Computed values

Li3MoO3Cl3 in R3; r²SCAN; conduction-band effective mass 4.67 m0
C10H8Br2Cl2N2Pd in P-1, external pressure of 0.5 GPa; r2SCAN+D3(BJ)-ATM (remark: doubtful); conduction-band effective mass 7.29 m0
Li2CuPS4 in Pc; r²SCAN (remark: doubtful); conduction-band effective mass 1.18 m0
FeSbTe in P21/c, +2.25% uniaxial strain parallel to [100]; GGA-PBEsol; conduction-band effective mass 1.68 m0
HgZn4S3Se2 in Imm2; r²SCAN; conduction-band effective mass 0.14 m0
SrTiO3 in Amm2; r²SCAN; conduction-band effective mass 0.62 m0; vs experimental value: SrTiO3 (Pm-3m): electron mass 1.5 mₑ (a cyclotron mass, at a low temperature, by quantum oscillations, on electron-doped single crystals)
Ba2TiO3F2 in P4/nmm; HSE06; conduction-band effective mass 0.87 m0
C24H16S2 in P21/c, at 1.5 GPa; SCC-DFTB+LJ (tight binding) (remark: doubtful); conduction-band effective mass 4.55 m0
C10H8FNO2S in P-1; r2SCAN+D3(BJ) (remark: doubtful); conduction-band effective mass 4.20 m0
Ba3GeS4 in P4/mmm; WC; conduction-band effective mass 0.27 m0
C12H18Cd2Cl4N6Te2 in P-1; vdW-DF3-opt2 (remark: doubtful); conduction-band effective mass 5.03 m0
Sn3PtS7Te in R3m, +2% uniaxial strain parallel to [0001]; SCAN; conduction-band effective mass 0.58 m0
NaLiZnSe2 in P3m1; r²SCAN; conduction-band effective mass 0.17 m0
PbCdZn2Se4 in P3m1; SCAN; conduction-band effective mass 0.74 m0
SnGe2O3 in P21/m; rev-vdW-DF2; conduction-band effective mass 0.33 m0
Y3InS6 in Cmc21, -2.25% axial strain along [100] at fixed cross-section; GGA-PBEsol; conduction-band effective mass 0.77 m0